| crystal | symmetry | case | theory | remark | result | expt. |
|---|---|---|---|---|---|---|
| Zn2Cd3PbSe6 | Cm, no. 8 | - | HISS | doubtful | reciprocal of the direction-averaged inverse hole effective mass 1.098 m0 | - |
| α-IrV | Cmmm, no. 65 | +1.2% [010] uniaxial strain | DFT-PBEsol | - | DOS within ~0.2 eV of EF 0.686 states/eV per atom; Fermi velocity averaged over the Fermi surface 2.725 10⁵ m/s; elastic strain energy 1.560 meV per atom; uniaxial stress (tension positive) 3.177 GPa | - |
| NiRuLa | Imma, no. 74 | - | PET-OMat-S (machine-learned potential) | - | frequency of the lowest Γ-point optical mode (negative values denote imaginary frequencies) 82.87 cm⁻¹ | - |
| TaTiMo2 | C2/m | - | EAM (force field) | without LO-TO splitting | highest-frequency Γ mode without LO–TO splitting 292 cm⁻¹ | - |
| Si3CGe2 | I-4m2, no. 119 | - | DFT-r2SCAN | - | E_f 0.28 eV atom⁻¹ | - |
| anti-CdCl2-type Y2C | - | - | PET-OMat-S (machine-learned potential) | - | frequency of the lowest Γ-point optical mode (negative values denote imaginary frequencies) 130.2 cm⁻¹ | - |
| GaHg2CsSe4 | I222, no. 23 | - | DFT-PBEsol | - | theoretical band gap 1.29 eV | - |
| HgPdF6 | R-3, no. 148 | - | DFT-r2SCAN | - | ε(0) 7.1 | - |
| VRuHfSi2 | I-4m2, no. 119 | - | DFT-HSE06 | doubtful | E_f -0.72 eV atom⁻¹ | - |
| marcasite FeS2 | Pnnm, no. 58 | - | PET-OMat-S (machine-learned potential) | - | average volume per atom 13.6 A^3/atom | volume 13.61 Å³/atom (diffraction) |
| Al3B2As5 | Imm2 | on the lattice of Ga3B2As5 | DFT-r2SCAN | - | theoretical band gap 0.99 eV | - |
| C54 TiGe2 | Fddd, no. 70 | - | DFT-r2SCAN | - | lattice parameter along the a axis 5.045 angstrom; lattice parameter b 8.626 angstrom; c-axis length 8.732 angstrom; D_calc 6.752 g/cm³; average distance from each atom to its closest neighbor 2.617 angstrom; shortest Ge–neighbor distance in the first coordination shell 2.617 angstrom | a = 8.611, b = 5.031, c = 8.789 Å (powder XRD, on the paper's own axes), density 6.69 g/cm³ (TiSi2 type, X-ray) |
| Zr3MgAs | Pm-3m, no. 221 | - | WC | without LO-TO splitting | highest-frequency Γ mode without LO–TO splitting 397 cm⁻¹ | - |
| Zn3MgSe4 | P-43m, no. 215 | - | DFT-HSE06 | without LO-TO splitting | highest-frequency Γ mode without LO–TO splitting 298 cm⁻¹ | - |
| Cu5Sc | F-43m, no. 216 | - | DFT-r2SCAN | - | intrinsic resistivity at 300 K 25.2 micro-ohm cm | - |
| GaAl4Ni | P4/mmm, no. 123 | - | DFT (LDA) | - | average volume per atom 16.1 A^3/atom | - |
| Mo2P3 | P-6m2, no. 187 | under biaxial strain of +1.5% in the (0001) plane | DFT-HSE06 | without LO-TO splitting | highest-frequency Γ mode without LO–TO splitting 585 cm⁻¹ | - |
| Pb4Ge2SeTe5 | P3m1 | on the lattice of Pb4Sn2SeTe5 | DFT-PBEsol | - | average distance from each atom to its closest neighbor 3.063 angstrom; mean distance between the germanium site and the 6 closest atoms 3.036 angstrom | - |
| AuTaZr | P4/nmm, no. 129 | - | SOGGA11 | - | DOS within ~0.4 eV of EF 0.822 states/eV per atom | - |
| Pb3Sn3Si2 | P3m1, no. 156 | under biaxial strain of +0.5% in the (0001) plane | DFT-PBEsol | without LO-TO splitting | highest-frequency Γ mode without LO–TO splitting 399 cm⁻¹ | - |
| NiRu2W | P4/mmm, no. 123 | lattice fixed to that of NbRu2Ni | r²SCAN+rVV10 | - | magnetization M 0.00 μ_B/atom | - |
| GaIr7 | Fm-3m, no. 225 | - | DFT-r2SCAN | - | intrinsic resistivity at 300 K 9.2 micro-ohm cm | - |
| HfZnMgO4 | Cm, no. 8 | - | vdW-DF3-opt2 | - | me* 0.40 m0 | - |
| Föppl-structure LiO | - | (11-20) biaxial strain, ε∥ = +2%, ε⊥ = 0 | DFT-PBEsol | without LO-TO splitting | highest-frequency Γ mode without LO–TO splitting 815 cm⁻¹ | unstrained LiO (P63/mmc): highest zone-centre phonon 790 cm⁻¹ (powder, Raman) |